DFT results

Zn-Ti-Mo compound ZnTi2Mo (P4/mmm, No. 123)
functional: vdW-DF3-opt2
V/N: 15 A^3/atom

Ta-V-Ni compound TaVNi6 (Cmmm, No. 65)
functional: r2SCAN
V/N: 11 A^3/atom

w-BN (P63mc), +0.5% biaxial strain in the (11-20) plane
functional: PET-OMat-S (machine-learned potential)
V/N: 6 A^3/atom
measured: unstrained BN (F-43m): volume = 5.91 Å³/atom (diffraction)

Ni4Au (C2/m)
functional: PET-OMat-S (machine-learned potential)
V/N: 12 A^3/atom

zinc mercury telluride (Zn2HgTe3) (I212121, No. 24)
functional: PET-OMat-S (machine-learned potential)
V/N: 29 A^3/atom

rubidium platinum selenide (Rb2PtSe2) (Immm, No. 71)
functional: r2SCAN
V/N: 30 A^3/atom

Cu-Pt-Al compound CuPtAl2 (Cmmm, No. 65)
functional: N12
V/N: 14 A^3/atom

V2CSn MAX phase (P63/mmc)
functional: r2SCAN
V/N: 13 A^3/atom